Simulation summary

When Sr2TiNbS6 in P4/mmm is calculated with SevenNet-0 (machine-learned potential), the mean atomic volume is 22 Å^3/atom. We ran MACE-MPA-0 (machine-learned potential) on La2CoSnO6 in Fm-3m and found that its mean atomic volume is 13 Å^3/atom. When ScV3CdO8 in Cmc2_1 is calculated with PBE+U, the mean atomic volume is 12 Å^3/atom. We ran rev-vdW-DF2 on h-BN in P63/mmc and found that its mean atomic volume is 9 Å^3/atom. When it is measured, the volume is 9.04 Å³/atom (diffraction). When SrPt2As2 in P4/nmm (+1.5% uniaxial strain along [100]) is calculated with PET-MAD-S 1.6 (machine-learned potential), the mean atomic volume is 20 Å^3/atom. When wurtzite GaP is calculated with PBEsol, the mean atomic volume is 20 Å^3/atom. In experiments on GaP (F-43m), the volume is 20.24 Å³/atom (diffraction). We ran PBEsol on Sc2InN3 in P4/mmm and found that its mean atomic volume is 12 Å^3/atom. When HfS2 in P63mc is calculated with LDA, the mean atomic volume is 21 Å^3/atom.